DFT results

MACE-MPA-0 (machine-learned potential) gives Ti2VC3 (I4/mmm, tetragonal) a G_VRH of 199.2 GPa, an aggregate Young's modulus Y (VRH) of 488.3 GPa, an elastic stiffness constant C11 of 560.2 GPa, an elastic stiffness constant C12 of 221.3 GPa, an elastic stiffness constant C13 of 125.3 GPa and an elastic stiffness constant C33 of 609.1 GPa.
As measured, unstrained TaN (hexagonal) has a Young's modulus of 590 GPa. PET-OMat-S (machine-learned potential) predicts that tantalum(III) nitride (TaN) (P63/mmc, hexagonal) (using the MoN cell parameters) has a G_VRH of 260.0 GPa, an aggregate Young's modulus Y (VRH) of 657.2 GPa, an elastic stiffness constant C11 of 745.9 GPa, an elastic stiffness constant C12 of 300.0 GPa, an elastic stiffness constant C13 of 290.9 GPa and an elastic stiffness constant C33 of 941.0 GPa.
PET-OMat-S (machine-learned potential) gives CdAl4As4S (R3m, rhombohedral) a G_VRH of 34.61 GPa, an aggregate Young's modulus Y (VRH) of 87.86 GPa, an elastic stiffness constant C11 of 115.5 GPa, an elastic stiffness constant C12 of 39.56 GPa, an elastic stiffness constant C13 of 33.33 GPa and an elastic stiffness constant C33 of 128.2 GPa.
As measured, MgSiN2 (Pna21) has a shear modulus of 113 GPa (powder) and a Young's modulus of 281 GPa (ceramic). MACE-MPA-0 (machine-learned potential) gives magnesium silicon nitride (MgSiN2) (P3m1, trigonal) a G_VRH of 43.30 GPa, an aggregate Young's modulus Y (VRH) of 117.8 GPa, an elastic stiffness constant C11 of 233.7 GPa, an elastic stiffness constant C12 of 88.96 GPa, an elastic stiffness constant C13 of 74.74 GPa and an elastic stiffness constant C33 of 326.8 GPa.
SevenNet-l3i5 (machine-learned potential) gives WCoSi4 (P4/mmm, tetragonal) a G_VRH of 42.07 GPa, an aggregate Young's modulus Y (VRH) of 117.5 GPa, an elastic stiffness constant C11 of 186.0 GPa, an elastic stiffness constant C12 of 173.3 GPa, an elastic stiffness constant C13 of 187.2 GPa and an elastic stiffness constant C33 of 323.1 GPa.
PBE+D3(BJ) predicts that 1T-hafnium(IV) selenide has a G_VRH of 27.17 GPa, an aggregate Young's modulus Y (VRH) of 65.42 GPa, an elastic stiffness constant C11 of 120.4 GPa, an elastic stiffness constant C12 of 23.57 GPa and an elastic stiffness constant C13 of 8.94 GPa.
rigid-ion Morse (force field) predicts that BaSrZrSnO6 (P42/mmc, tetragonal) has a G_VRH of 93.75 GPa, an aggregate Young's modulus Y (VRH) of 236.6 GPa, a highest Γ-point phonon frequency of the simulation cell of 904.3 cm-1, an energy relative to the F-43m ordering of -1.687 meV per atom, a Poisson's ratio from the Hill-averaged bulk and shear moduli of 0.262 and a polycrystalline P-wave velocity of 6.832 km s⁻¹.
rigid-ion Morse (force field) predicts that MgZnO2 (R-3m, rhombohedral) has a G_VRH of 106.8 GPa, an aggregate Young's modulus Y (VRH) of 267.1 GPa and a relative energy vs. the I-42d polymorph of -116.2 meV per atom.
rev-vdW-DF2 gives HfSSe (P3m1, trigonal) a G_VRH of 25.95 GPa, an aggregate Young's modulus Y (VRH) of 62.90 GPa, an elastic stiffness constant C11 of 130.2 GPa, an elastic stiffness constant C12 of 25.49 GPa and an elastic stiffness constant C13 of 8.56 GPa.
MACE-MPA-0 (machine-learned potential) predicts that Mg4CdHgAs4 (Pm) has a G_VRH of 12.67 GPa, an aggregate Young's modulus Y (VRH) of 35.00 GPa, a Poisson's ratio from the Hill-averaged bulk and shear moduli of 0.381, a polycrystalline P-wave velocity of 3.537 km s⁻¹, a transverse wave speed cT in a polycrystalline solid of 1.553 km s⁻¹ and an elastic Debye temperature θD of 185.1 K.
SevenNet-0+D3(BJ) (machine-learned potential) predicts that Y2GeSiO7 (Cm, monoclinic) has a G_VRH of 47.68 GPa and an aggregate Young's modulus Y (VRH) of 127.4 GPa.
PET-OMat-S (machine-learned potential) gives Ti3MoSi4 (Pmmm, orthorhombic) a G_VRH of 49.46 GPa and an aggregate Young's modulus Y (VRH) of 133.1 GPa.
Measurements on Pd (Fm-3m) find a shear modulus of 46.1 GPa (fcc), a Young's modulus of 123 GPa (fcc), a C11 of 234.1 GPa, a C12 of 177.1 GPa (single crystal, 293 K, ultrasonic), a C44 of 72 GPa (fcc, 300 K) and a Poisson's ratio of 0.39 (polycrystal, 295 K). SevenNet-l3i5 (machine-learned potential) predicts that fcc palladium has a G_VRH of 53.12 GPa, an aggregate Young's modulus Y (VRH) of 144.0 GPa, an elastic stiffness constant C11 of 203.9 GPa, an elastic stiffness constant C12 of 147.3 GPa, an elastic stiffness constant C44 of 80.79 GPa and a Poisson's ratio from the Hill-averaged bulk and shear moduli of 0.355.
PET-OMat-S (machine-learned potential) gives BaCaH4 (Pmn21, orthorhombic) a G_VRH of 19.82 GPa, an aggregate Young's modulus Y (VRH) of 49.28 GPa, a Poisson's ratio from the Hill-averaged bulk and shear moduli of 0.243, a polycrystalline P-wave velocity of 4.231 km s⁻¹, a transverse wave speed cT in a polycrystalline solid of 2.464 km s⁻¹ and an elastic Debye temperature θD of 327.2 K.
MACE-MPA-0 (machine-learned potential) predicts that cubic antiperovskite Ca3GeO (Pm-3m, cubic) has a G_VRH of 46.25 GPa, an aggregate Young's modulus Y (VRH) of 110.8 GPa, an elastic stiffness constant C11 of 114.8 GPa, an elastic stiffness constant C12 of 34.36 GPa and an elastic stiffness constant C44 of 50.79 GPa.
MACE-MPA-0 (machine-learned potential) gives MgGd (Pm-3m, cubic) (using the MgSc cell parameters) a G_VRH of 38.75 GPa, an aggregate Young's modulus Y (VRH) of 98.66 GPa, an elastic stiffness constant C11 of 95.38 GPa, an elastic stiffness constant C12 of 61.04 GPa, an elastic stiffness constant C44 of 66.21 GPa and a Poisson's ratio from the Hill-averaged bulk and shear moduli of 0.273.
MEAM (force field) gives FeCo9 (P-6m2, hexagonal) a G_VRH of 82.36 GPa, an aggregate Young's modulus Y (VRH) of 216.9 GPa, an elastic stiffness constant C11 of 315.3 GPa, an elastic stiffness constant C12 of 144.4 GPa, an elastic stiffness constant C13 of 127.7 GPa and an elastic stiffness constant C33 of 350.0 GPa.
MACE-MPA-0 (machine-learned potential) gives CdZnSn2O6 (R3, rhombohedral) a G_VRH of 35.59 GPa, an aggregate Young's modulus Y (VRH) of 97.77 GPa, an elastic stiffness constant C11 of 248.1 GPa, an elastic stiffness constant C12 of 124.5 GPa, an elastic stiffness constant C13 of 74.92 GPa and an elastic stiffness constant C33 of 162.1 GPa.
SevenNet-l3i5 (machine-learned potential) gives BaAl4Si3 (P4/mmm, tetragonal) (using the BaMg4Si3 cell parameters) a G_VRH of 6.93 GPa, an aggregate Young's modulus Y (VRH) of 18.78 GPa, an elastic stiffness constant C11 of 60.10 GPa, an elastic stiffness constant C12 of 33.41 GPa, an elastic stiffness constant C13 of 20.63 GPa and an elastic stiffness constant C33 of 14.10 GPa.
EAM (force field) gives TiPt4Al (F-43m) a G_VRH of 37.91 GPa, an aggregate Young's modulus Y (VRH) of 105.7 GPa, an elastic stiffness constant C11 of 211.9 GPa, an elastic stiffness constant C12 of 142.7 GPa, an elastic stiffness constant C44 of 40.27 GPa and a Poisson's ratio from the Hill-averaged bulk and shear moduli of 0.394.
As measured, C (Fd-3m) has a shear modulus of 520 GPa (diamond), a Young's modulus of 1000 GPa (diamond), a C11 of 1079 GPa (cubic, single crystal), a C12 of 125 GPa (diamond, single crystal, 298 K, adiabatic) and a C44 of 577.4 GPa (diamond, single crystal, Brillouin scattering). PBEsol gives diamond (carbon) a G_VRH of 527.5 GPa, an aggregate Young's modulus Y (VRH) of 1139 GPa, an elastic stiffness constant C11 of 1071 GPa, an elastic stiffness constant C12 of 141.2 GPa and an elastic stiffness constant C44 of 573.9 GPa.
PBEsol predicts that InAlAsP (Pmm2, orthorhombic) (using the InGaAsP cell parameters) has a G_VRH of 34.92 GPa and an aggregate Young's modulus Y (VRH) of 89.94 GPa.
Experimentally, HgS (F-43m) has a C11 of 81.3 GPa (cubic), a C12 of 62.2 GPa (cubic) and a C44 of 26.4 GPa (cubic). PBEsol gives β-HgS (F-43m) a G_VRH of 15.59 GPa, an aggregate Young's modulus Y (VRH) of 43.05 GPa, an elastic stiffness constant C11 of 70.72 GPa, an elastic stiffness constant C12 of 54.89 GPa, an elastic stiffness constant C44 of 24.47 GPa and a Poisson's ratio from the Hill-averaged bulk and shear moduli of 0.381.
PBE predicts that Al4P3Sb (Amm2, orthorhombic) (using the Al4P3As cell parameters) has a G_VRH of 40.82 GPa, an aggregate Young's modulus Y (VRH) of 106.8 GPa, a Poisson's ratio from the Hill-averaged bulk and shear moduli of 0.308, a polycrystalline P-wave velocity of 6.872 km s⁻¹ and a transverse wave speed cT in a polycrystalline solid of 3.620 km s⁻¹.